DFT results

Within PBE+D3(BJ), monoclinic ZrPtS₄ (P2/m) (+3% uniaxial strain along [001], other dimensions held) (remark: without LO-TO splitting) is found to have a highest-frequency Γ mode without LO–TO splitting of 330 1/cm.
Within MACE-MPA-0 (machine-learned potential), rhombohedral Al₅P₃As₂ (R3m) (+1% uniaxial strain along [0001]) (remark: without LO-TO splitting) is found to have a highest-frequency Γ mode without LO–TO splitting of 430 1/cm.
cubic Cd₄SeS₃ (P-43m) was studied in revPBE+D3(BJ), where its calculated E_g equals 1.10 eV.
orthorhombic LiHfZr₂ (Pmm2) (at 4.5 GPa) was studied in DFT (PBEsol), where its mean atomic volume equals 19.7 Å³ per atom.
rhombohedral SnBiSbSe₄ (R3m) was studied in r2SCAN+rVV10, where its mean atomic volume equals 26.7 Å³ per atom.
Within r2SCAN meta-GGA, rhombohedral MgPtAs₂ (R3m) is found to have a calculated E_g of 0.00 eV.
rhombohedral CeC₃O₆H₃ (R3m) (+1% biaxial strain in the (0001) plane) was studied in DFT (PBEsol), where its out-of-plane strain normal to (0001) equals -0.867 %.
Within r2SCAN meta-GGA, tetragonal lutetium tantalate (P-4m2) (remark: doubtful: it includes the strain energy of another functional's geometry) is found to have a formation enthalpy of -3.44 eV atom⁻¹.
ZrCr3N4 (Cmmm) was studied in DFT (PBE) (remark: doubtful), where its mean density of states in a window of roughly ±0.2 eV centred on E_F equals 0.383 states/eV per atom and its spin polarisation near the Fermi level equals 29.17 %.
hexagonal Be₃AlPBi₂ (P-6m2) was studied in DFT (PBE), where its mean density of states in a window of roughly ±0.2 eV centred on E_F equals 0.244 states/eV per atom.
Within r2SCAN meta-GGA, hexagonal Rh₅B₄ (P6₃/mmc) (+2.4% biaxial strain in the (10-10) plane) is found to have a mean atomic volume of 11.0 Å³ per atom. Experimentally, unstrained Rh5B4 (P63/mmc) has a volume of 10.72 Å³/atom (diffraction).
trigonal lithium hexafluorostannate (P-31m) was studied in DFT (PBE), where its mean atomic volume equals 11.3 Å³ per atom.
trigonal Hg₂Zn₂S₃Se (P3m1) was studied in DFT-LDA (remark: doubtful: it includes the strain energy of another functional's geometry), where its formation enthalpy equals -0.50 eV atom⁻¹.
rhombohedral Cd₂PI (R3m) (-1% biaxial strain in the (0001) plane) was studied in PBE+D3(BJ), where its lattice parameter a equals 4.326 Å, its c equals 22.72 Å, its crystal density equals 5.178 g/cm3, its avg. NN distance r_NN equals 2.596 Å, its smallest first-neighbour distance of cadmium equals 2.451 Å and its longest Cd bond length in the first coordination shell equals 2.502 Å.
Within HSE06@PBE, CuPt-type InAlP₂ (at 0.5 GPa) is found to have a calculated E_g of 2.05 eV. Experiment gives In0.5Al0.5P (zincblende random alloy, F-43m) a smallest direct gap of 2.6 eV (film, low-temperature optical absorption).
Within MACE-MPA-0 (machine-learned potential), hexagonal octalithium silicate (P6₃cm) is found to have a formation enthalpy of -2.26 eV atom⁻¹.
Within DFT (PBEsol), tetragonal In₂ScAlO₆ (I4/m) (at 4 GPa) is found to have a CBM effective mass of 0.18 mₑ.
tetragonal RbKBrI (P4/mmm) (+3.6% biaxial strain in the (001) plane) was studied in DFT (PBE), where its static k value equals 9.1.
Nb₂CIn MAX phase was studied in r2SCAN+SOC, where its calculated E_g equals 0.00 eV. In experiments on it, the band gap is 0 eV (a metal, no gap).
hexagonal Y₂SSe₂ (P-6m2) was studied in DFT (PBEsol), where its formation enthalpy equals -1.70 eV atom⁻¹.
C16 Zr₂Rh (-2.25% biaxial strain in the (001) plane, other dimensions held) was studied in LAK, where its mean density of states in a window of roughly ±0.2 eV centred on E_F equals 1.185 states/eV per atom.
V2W2SSe7 (P3m1) was studied in r2SCAN+D3(BJ)-ATM, where its mean density of states in a window of roughly ±0.4 eV centred on E_F equals 0.141 states/eV per atom, its spin polarisation near the Fermi level equals -26.39 % and its largest local magnetic moment (spin contribution) equals 0.990 Bohr magnetons.
Sn5Ge4Pb (R3m) was studied in DFT (PBEsol), where its mean atomic volume equals 30.5 Å³ per atom.
Within SevenNet-l3i5+D3(BJ) (machine-learned potential), tetragonal Sr₂TiN₂Br₂ (I4/mmm) (at 15 GPa) is found to have a mean atomic volume of 16.6 Å³ per atom.